| Formula | Space group | Theory | Result | measured |
|---|---|---|---|---|
| CsNbB2O6 | Cm | r2SCAN | average volume per atom 15 Å³/atom | CsNbB2O6 (Pmn21): volume = 14.58 Å³/atom (diffraction) |
| antiperovskite SrPt3P | - | r2SCAN | ΔEf -0.9 eV atom⁻¹ | - |
| Os2Pd2Be3 | I4/mmm | anisotropic Eliashberg theory in PBEsol | anisotropic Eliashberg Tc 0.2 K | - |
| BiClF2 | R3m | optB86b-vdW | ΔEf -2.0 eV atom⁻¹ | - |
| SrPbS2 | P4/mmm | an optimally tuned hybrid (PBE-based) | SR exact-exchange weight from optimal tuning 29.4 %; second central moment of the Wannier function used in the tuning procedure 3.82 Å² | - |
| Th7In9 | I4/mmm | PBE | theoretical density 9.70 g/cm^3; formation energy with respect to competing phases 45 meV atom⁻¹; cohesion energy 4.33 eV atom⁻¹; density of states at the Fermi level 1.04 per eV per atom | - |
| MgPd5As | P4/mmm | PBEsol, Reuss's bound at 300 K | PBEsol-calculated K_Reuss at 300 K 150.5 GPa | - |
| AgScTe4 | P21/c | r2SCAN | theoretical density 6.17 g/cm^3; formation energy with respect to competing phases 41 meV atom⁻¹; cohesion energy 3.25 eV atom⁻¹; density of states at the Fermi level 0.15 per eV per atom | - |